First-principles data

## wurtzite zinc oxide, -0.5% [1-100] uniaxial strain
optB88-vdW results
volume per atom: 12.1 A^3/atom
experiment: unstrained ZnO (P63mc): volume 11.90 Å³/atom (293 K, diffraction)

## cubic calcium nitride fluoride (Fd-3m, No. 227)
DFT-r2SCAN results
remark: doubtful
hole eff. mass (directional harmonic avg.): 2.996 m₀